Simulation summary

formula & space group & system & method & remark & result & experiment \\
\hline
ZrTiSe$_4$ & No. 164 & - & LAK & doubtful: it includes the strain energy of another functional's geometry & energy of formation -1.27 eV per atom & - \\
CrTe2 & Pa-3 & spins alternating (111) planes & revPBE & - & density of states within about 0.4 eV of the Fermi level 0.650 states/eV per atom; largest spin moment on one atom 2.943 μB & - \\
Sn2SiGeO8 & Pmmm & - & HSE06 & - & calculated band gap 2.95 eV & - \\
CdSnS$_2$ & No. 160 & - & LDA & doubtful & mean electron mass 0.81 electron masses & - \\
BaMnSO$_2$ & No. 123 & - & LDA & - & energy of formation -1.78 eV per atom & - \\
ScGe$_2$SbTe$_5$ & No. 156 & - & r2SCAN & - & calculated smallest direct gap 0.353 eV & - \\
GaBP$_2$ & No. 156 & (0001) plane strained biaxially by +1% & SevenNet-0 (machine-learned potential) & - & volume 15.8 Å³ per atom & - \\
Cd$_3$STe$_2$ & No. 139 & - & r2SCAN+rVV10 & - & calculated band gap 0.00 eV & - \\
CsNa$_3$V$_2$F$_{12}$ & No. 115 & - & PBE+U & - & largest spin moment on one atom 0.980 μB & - \\
In$_2$Al$_2$AsSb$_3$ & No. 25 & (100) plane strained biaxially by +1.6% & PET-OMAD-S (machine-learned potential) & without LO-TO splitting & top optical phonon 317 cm⁻¹ & - \\
β-cobalt & - & - & r2SCAN & - & bulk modulus 215 GPa & bulk modulus = 182 GPa (300 K) \\
B2 RuGa & Pm-3m & - & PBE & - & density of states within about 0.2 eV of the Fermi level 0.945 states/eV per atom; mean Fermi velocity 4.592 10⁵ m/s; Drude plasma energy (mean over directions) 7.313 eV; resistivity times mean free path, ρλ (mean over directions) 5.826 10⁻¹⁶ Ω m² & - \\
Ti$_3$Pt$_2$CuAl$_6$ & No. 44 & (010) plane strained biaxially by +2% & LDA & - & longest distance from Pt to its first shell of neighbours 2.891 Å; strain normal to the (010) plane -1.855 % & - \\
Ba$_2$SnPbO$_6$ & No. 139 & - & PBE & - & volume 15.5 Å³ per atom & - \\
AsVSe$_2$Te$_2$ & No. 10 & - & PBE+D3(BJ) & - & net moment 0.00 μB per atom & - \\
fresnoite-type Rb$_2$V$_3$O$_8$ & - & - & PBE+U & - & volume 18.3 Å³ per atom & - \\